DFT results

[DFT-r2SCAN] ordered In₀.₅Ga₀.₅Se₀.₅Te₀.₅ in Ima2, -3.6% biaxial strain parallel to (001): strain energy per atom = 13.25 meV/atom, average in-plane stress (σxx + σyy)/2 (tensile > 0) = -1.993 GPa
[DFT-PBE] Zr₂PtNiGe₂ in P4̄m2: computed minimum direct band gap = 0.709 eV
[DFT-PBE] NaLaZr₂O₆ in Pmm2: formation energy from the elements = -3.18 eV/atom
[CHGNet 0.3.0 (machine-learned potential)] Hf₂Ag in I4/mmm, +3% biaxial strain parallel to (001) (remark: doubtful: it relaxed to a cell whose proportions differ from the given one's by over 8%): lowest ω_opt(Γ) (< 0 if imaginary) = 68.48 cm-1
[SCAN] Cr2In in I4/mmm, +3.6% shear strain between [100] and [001]: mean density of states in a window of roughly ±0.2 eV centred on EF = 0.739 states/eV per atom, mean Fermi speed = 3.517 10⁵ m/s
[SevenNet-0 (machine-learned potential)] wilkmanite (Ni3Se4) in C2/m, +3% biaxial strain in the (010) plane: atomic volume = 17.2 A^3/atom; vs measured: unstrained Ni3Se4 (C2/m): volume = 16.79 Å³/atom (diffraction)
[DFT-PBEsol] La₃Ir₄Fe₄B₆ in Fmm2: net magnetization = 0.09 μB/atom
[DFT (LDA)] CuIn₂Al₃O₈ in Cm, -0.5% biaxial strain parallel to (001): maximum distance from O to its first-shell neighbors = 2.101 angstrom, (001) out-of-plane strain = 0.547 %
[DFT-r2SCAN] HfTi₄C₂N₃ in R3m, -0.5% biaxial strain parallel to (0001): a = 3.062 angstrom, c-axis lattice parameter = 37.56 angstrom, volumetric mass density = 7.122 g cm⁻³, mean nearest-neighbour (NN) spacing = 2.148 angstrom, min. Ti–1NN distance = 2.122 angstrom, maximum distance from Ti to its first-shell neighbors = 2.186 angstrom
[PET-MAD-S 1.6 (machine-learned potential)] PbZnTe₂ in P4̄m2 (remark: without LO-TO splitting): maximum zone-center phonon frequency (no LO-TO splitting) = 159 cm-1
[vdW-DF-C09] wurtzite CdSe in P6₃mc: atomic volume = 28.0 A^3/atom; vs measured: volume = 28.05 Å³/atom (diffraction)
[PBE+U] Ca5Fe2V3O14 in P1: a = 5.560 angstrom, lattice constant b = 5.644 angstrom, c-axis lattice parameter = 11.23 angstrom